First-principles data

crystal, symmetry, case, theory, remark, result, lab value
hexagonal FeGe, P6/mmm, no spin, PBE, -, total energy with respect to the ferromagnetically initialised solution 235.1 meV per Fe atom, -
Mo3ReS4Se4, P3m1, -2.25% biaxial strain in the (0001) plane, r2SCAN+rVV10, -, net magnetic moment μ 0.07 μB per atom, -
Hf3O8Zr, Pmm2, -, PBEsol, doubtful, hole effective mass mh* harmonically averaged over directions 1.256 m₀, -
As5O9Rb3, P31m, -, r2SCAN, -, wavenumber of the lowest-lying optical phonon at the Brillouin zone centre (negative if imaginary) -39.84 cm-1, -
GeMg2N4Si, Pc, under 5 GPa pressure, SevenNet-0 (machine-learned potential), -, volume per atom 11.1 Å3/atom, -
MgZnO2, Pmn21, at 10 GPa, PBEsol, -, computed direct band gap 1.960 eV, "MgZnO2 (alloy, P63mc): band gap 4.5 eV (film)"
Al2In2N5Y, Cm, [010] axis strained uniaxially by +1%, PBE, -, volume per atom 14.1 Å3/atom, -
Mg4Ni6O13, Fmm2, -, PBE+U, -, formation energy from the elements -1.48 eV atom⁻¹, -
MoN2W, P3m1, -, PBEsol, -, "density of states N(E) averaged over approximately EF ± 0.4 eV 0.540 states/eV per atom; E − E(P-6m2 order, 8% unlike pairs) -8.040 meV/atom", -
HfO7Sr3Ti, I4mm, +2.4% equibiaxial strain in (001), PBEsol, -, strain energy 14.06 meV/atom; mean in-plane stress (negative in compression) 6.672 GPa, -
Hg2SSe, R-3m, in the Pb2SSe lattice, PBE, -, density of states N(E) averaged over approximately EF ± 0.2 eV 0.634 states/eV per atom; average vF 3.786 10⁵ m/s, -
Si3Sn, Cmcm, -, PBEsol, -, incompressibility 76 GPa, -
MnTe, -, "ultrathin sheet, in the CuTe lattice", r2SCAN+rVV10, doubtful, work function 4.45 eV, -
Pt2SiSn, Pmn2_1, -1% equibiaxial strain in (001), PBEsol, doubtful, strain energy 2.486 meV/atom, -
AgFeMnO4, Pnma, -, PBE+U, -, net magnetic moment μ 1.14 μB per atom, -
S3SeW2, Cm, -1% equibiaxial strain in (100), r2SCAN, doubtful: it includes the strain energy of another functional's geometry, strain energy 10.21 meV/atom, -
MoSeTe, -, "ultrathin sheet, -3% uniaxial strain along the shortest lattice vector", LAK, -, computed energy band gap 1.43 eV, -
GeMoSi, Pmc2_1, -, PET-OMAD-S (machine-learned potential), without LO-TO splitting, ω_max(Γ) 426 cm-1, -
Ga2AlBN4, P3m1, -, MACE-MPA-0 (machine-learned potential), without LO-TO splitting, ω_max(Γ) 1028 cm-1, -
In2GaAlP4, Cm, -, PET-MAD-S 1.6+D3(BJ) (machine-learned potential), -, formation energy from the elements -0.47 eV atom⁻¹, -
Br2CdHNa, Pmmm, in the NaZnHBr2 lattice, PBEsol, -, average electron effective mass 0.62 m₀, -
Mg3O4Zn, Pm-3m, -, PET-MAD-S 1.6+D3(BJ) (machine-learned potential), -, ΔE (vs. R-3m phase) -2.58 meV/atom, -
Li2NbO6Ta, R3, +2.25% equibiaxial strain in (10-10), HSE06@PBE, -, computed direct band gap 6.024 eV, -
Ga5AlPAs5, P3m1, -, SevenNet-0 (machine-learned potential), -, polycrystalline shear modulus in the Voigt-Reuss-Hill approximation 28.80 GPa; Young's modulus (Voigt–Reuss–Hill average) 74.92 GPa; elastic stiffness c11 100.8 GPa; elastic stiffness c12 45.64 GPa; elastic stiffness c13 38.35 GPa; elastic stiffness c33 117.4 GPa, -
sudovikovite (PtSe2), -, -, LDA+SOC, -, density of states N(E) averaged over approximately EF ± 0.2 eV 0.230 states/eV per atom; average vF 3.466 10⁵ m/s, -
hexagonal diamond (C), -, +2% equibiaxial strain in (0001), PBE, -, volume per atom 5.9 Å3/atom, unstrained C (P63/mmc): volume 5.66 Å³/atom (diffraction)
W4S3Se5, Pm, +3.6% shear strain between [010] and [001], LDA, doubtful, average electron effective mass 0.46 m₀, -
LuNi5, P6/mmm, "under biaxial strain of +2.4% in the (11-20) plane, other dimensions fixed", WC, -, density of states N(E) averaged over approximately EF ± 0.2 eV 1.024 states/eV per atom; spin polarization near the Fermi level -34.16 %; largest local magnetic moment (spin contribution) 0.370 μB, -
Cr2PtSe2Te4, P3m1, -1.5% equibiaxial strain in (0001), rev-vdW-DF2, -, lattice constant a 3.790 Å; unit cell dimension c 16.98 Å; ρ_calc 7.607 g/cm^3; avg. NN distance rNN 2.610 Å; shortest Te–neighbor distance in the first coordination shell 2.665 Å; longest Te bond length in the first coordination shell 2.714 Å, -
CoFePt2Ni4, Pmmm, +0.8% biaxial strain in the (001) plane, MACE-MPA-0 (machine-learned potential), -, volume per atom 12.5 Å3/atom, -
GaAlO3, Cm, +1% biaxial strain in the (001) plane, MACE-MPA-0 (machine-learned potential), -, volume per atom 10.4 Å3/atom, -
VNi3Si8, Cmmm, -, PET-OMat-S (machine-learned potential), -, wavenumber of the lowest-lying optical phonon at the Brillouin zone centre (negative if imaginary) -51.91 cm-1, -